Simulation summary

PBEsol predicts that WTi2C2Si (P-6m2) has a lowest ω_opt(Γ) (< 0 if imaginary) of 70.68 1/cm, a phonon resistivity ρph perpendicular to c at T = 300 K of 38.08 μΩ·cm, a ρph(300 K) along c of 60.37 μΩ·cm, a λ of 0.830 and a mean free path of electrons at 300 K of 4.146 nm.
PET-OMAD-S (machine-learned potential) gives WTa (Cmmm) (remark: without LO-TO splitting) a highest-frequency Γ mode without LO–TO splitting of 193 1/cm.
LDA predicts that B3P2Sb (Imm2) has a theoretical energy band gap of 0.57 eV.
r2SCAN+D3(BJ) predicts that BaCaW2S8 (I-4) has a theoretical energy band gap of 1.43 eV.
AFQMC gives Na2KH3 (Immm) an E_coh per atom of 1.966 eV atom⁻¹.
PET-OMat-S (machine-learned potential) gives VNb3Se10 (P1) a polycrystalline shear wave velocity of 2.073 km s⁻¹ and a Debye temperature from elastic constants of 239.4 K.
r2SCAN gives ordered GaSe0.75S1.25 (P1) (+2.4% equibiaxial strain in (001)) a unit cell dimension a of 6.644 angstrom, a b lattice parameter of 7.503 angstrom, a unit-cell parameter c of 7.472 angstrom, a ρ_calc of 3.805 g/cm³, a mean NN distance of 2.275 angstrom and a shortest Ga–neighbor distance in the first coordination shell of 2.198 angstrom.
Experiment gives unstrained Fe3Sn (P63/mmc) an ordered moment of 2.27 μB (single crystal, for Fe, 2 K, SQUID saturation magnetisation per Fe). PBEsol gives D019 Fe3Sn (P63/mmc) (+1% uniaxial strain along [1-100]) a density of states N(E) averaged over approximately EF ± 0.2 eV of 0.649 states/eV per atom, a near-EF spin polarization of -5.91 %, a maximum site-projected spin moment of 2.254 μB, an E_strained − E_unstrained of 0.620 meV atom⁻¹ and a uniaxial tensile stress (negative in compression) of 1.424 GPa.
PBEsol gives Hg3Sn2Se2Te3 (R3m) a formation energy from the elements of -0.19 eV atom⁻¹.
r2SCAN gives GaCuCa2 (Fm-3m) an electron-phonon resistivity at 300 K of 25.0 μΩ·cm.
r2SCAN gives MoIr5 (Cmmm) (at 12 GPa) a V/N of 13.9 Å³ per atom.
PET-OMAD-S (machine-learned potential) predicts that PtCaSiN (P4/nmm) (remark: without LO-TO splitting) has a highest-frequency Γ mode without LO–TO splitting of 1006 1/cm.
PBEsol gives Sn8CuCo (C222) (with the lattice vectors of CuPtSn8) (remark: without LO-TO splitting) a highest-frequency Γ mode without LO–TO splitting of 183 1/cm.
PET-MAD-S 1.6+D3(BJ) (machine-learned potential) gives Al2GaP3 (I-4m2) (-1% equibiaxial strain in (001)) an E_strained − E_unstrained of 1.634 meV atom⁻¹ and an average in-plane stress (tensile positive) of -1.318 GPa.
In experiments on GaAl3N4 (alloy, P63mc), the band gap is 5.2 eV (film, doped, 295 K, photoluminescence). optB86b-vdW predicts that GaAl3N4 (Cm) (-0.5% biaxial strain in the (001) plane) has a theoretical energy band gap of 3.63 eV.
r2SCAN gives Zn3SnSe4 (I-42m) (remark: without LO-TO splitting) a highest-frequency Γ mode without LO–TO splitting of 212 1/cm.
HISS+SOC gives Ta2VB2 (P4/mbm) a density of states N(E) averaged over approximately EF ± 0.2 eV of 0.224 states/eV per atom.
When unstrained HgCu2GeS4 (I-42m) is measured, the volume is 19.84 Å³/atom (diffraction). PBEsol predicts that stannite HgCu2GeS4 (+0.5% equibiaxial strain in (110)) has a V/N of 19.6 Å³ per atom.
WC gives ordered BaSi0.5Ge0.5O3 (P2_1) (remark: doubtful: it includes the strain energy of another functional's geometry) a ΔE_mix vs. P212121 BaSiO3 and P212121 BaGeO3 of 5.067 meV atom⁻¹.
PBEsol gives Ca2PdSn (P4/mmm) (remark: doubtful) a density of states N(E) averaged over approximately EF ± 0.2 eV of 0.346 states/eV per atom and a Fermi-surface average of vF of 7.639 10⁵ m/s.
PBEsol predicts that SrAg5 (P6/mmm) (+3% biaxial strain in the (11-20) plane) has a theoretical energy band gap of 0.00 eV.
PBEsol predicts that PbTi2Zr2As (I4mm) (with the lattice vectors of Zr2Ti2PbSb) (remark: without LO-TO splitting) has a highest-frequency Γ mode without LO–TO splitting of 279 1/cm.
r2SCAN gives Al3PSb2 (I-4m2) (at 3 GPa) a (V − V0)/V0 of -4.143 %.
PET-OMAD-S+D3(BJ) (machine-learned potential) predicts that GaBAs2 (P-4m2) has a lattice thermal conductivity at 300 K, averaged over x, y and z of 54.52 W m-1 K-1, a κ_lat ⊥ c at 300 K of 60.06 W m-1 K-1, a lattice contribution to the c-axis thermal conductivity at 300 K of 43.44 W m-1 K-1 and an average lattice thermal conductivity of the isotopically pure crystal at 300 K of 56.96 W m-1 K-1.
r2SCAN gives ordered In1.5Ga0.5S1.5Se1.5 (R3) (remark: without LO-TO splitting) a highest-frequency Γ mode without LO–TO splitting of 287 1/cm.
HSE06 predicts that NiCo2Ge2 (R3m) (uniaxially strained by +0.8% along [11-20]) has a density of states N(E) averaged over approximately EF ± 0.2 eV of 0.339 states/eV per atom, an E_strained − E_unstrained of 0.436 meV atom⁻¹ and a uniaxial tensile stress (negative in compression) of 1.477 GPa.
Experimentally, unstrained BAs (F-43m) has a thermal conductivity of 1320 W/(m K) (295 K) and a thermal conductivity of 1160 W/(m K) (295 K, time-domain thermoreflectance). Experimentally, unstrained BAs (zincblende, F-43m) has a thermal conductivity of 1260 W/(m K) (single crystal, 298 K, isotopically pure 10B, highest of many spots, time-domain thermoreflectance). PBEsol gives wurtzite BAs (P6_3mc) (+1% equibiaxial strain in (10-10)) a lowest ω_opt(Γ) (< 0 if imaginary) of 130.9 1/cm, a lattice thermal conductivity at 300 K, averaged over x, y and z of 888.0 W m-1 K-1, a κ_lat ⊥ c at 300 K of 956.8 W m-1 K-1, a lattice contribution to the c-axis thermal conductivity at 300 K of 750.3 W m-1 K-1 and an average lattice thermal conductivity of the isotopically pure crystal at 300 K of 1007 W m-1 K-1.
MACE-MPA-0+D3(BJ) (machine-learned potential) gives BiCaAsO6 (P312) (+0.5% equibiaxial strain in (11-20)) a V/N of 13.4 Å³ per atom.
BEEF-vdW predicts that VAl3O4Cl4 (Fmm2) (with the lattice vectors of Sc3VO4Cl4) has a maximum site-projected spin moment of 1.887 μB.
r2SCAN predicts that InPOS3 (P1) (with the lattice vectors of GaPOS3) has a mean NN distance of 1.880 angstrom and an average distance from the In site to its first coordination shell of 2.113 angstrom.
PET-OMAD-S (machine-learned potential) predicts that ZnCuPd (I4mm) has a formation energy from the elements of -0.31 eV atom⁻¹.
r2SCAN gives V2Mg3O8 (Cmce) (remark: without LO-TO splitting) a highest-frequency Γ mode without LO–TO splitting of 926 1/cm.